DFT results

We ran DFT-PBEsol on NbMo in Pm-3m and found that its atomic volume is 16.3 A^3/atom. We ran SevenNet-l3i5 (machine-learned potential) on Y2LuScO6 in R3 (R3 order with 50% unlike pairs) and found that its atomic volume is 13.8 A^3/atom. When Ti3Al5 in Pmmm (+1% biaxial strain in the (010) plane) is calculated with EAM (force field), the atomic volume is 17.3 A^3/atom. When γ-tellurium dioxide in P212121, #19 ((001) in-plane biaxial strain of +0.75%) is calculated with DFT-PBE, the atomic volume is 17.0 A^3/atom. When unstrained TeO2 (P212121) is measured, the volume is 15.23 Å³/atom (diffraction). We ran r2SCAN+D3(BJ) on sulfur in P3221, #154 ((0001) in-plane biaxial strain of +1.5%) and found that its atomic volume is 24.5 A^3/atom. In experiments on unstrained S (Fddd), the volume is 26.15 Å³/atom (293 K, diffraction). We ran PBEsol+D3 on Ga4PAs3 in Pm and found that its atomic volume is 22.0 A^3/atom. We ran r2SCAN+rVV10 on titanium disulfide in P-3m1, #164 and found that its atomic volume is 19.3 A^3/atom. In experiments on it, the volume is 19.14 Å³/atom (diffraction). When SnZn3O4 in Imm2, #44 is calculated with DFT-PBEsol, the atomic volume is 13.2 A^3/atom. When TiCo in P-6m2, #187 is calculated with PET-MAD-S 1.6 (machine-learned potential), the atomic volume is 13.1 A^3/atom. We ran DFT (LDA) on ordered Si0.5Ge0.5 in P-6m2, #187 and found that its atomic volume is 20.6 A^3/atom. We ran DFT-PBE on Ta2VMoP4 in Pm, #6 (-2% axial strain in the [010] direction) and found that its atomic volume is 15.0 A^3/atom. We ran PET-OMat-S (machine-learned potential) on ordered Ge0.2Si0.8 in R-3m, #166 and found that its atomic volume is 21.0 A^3/atom.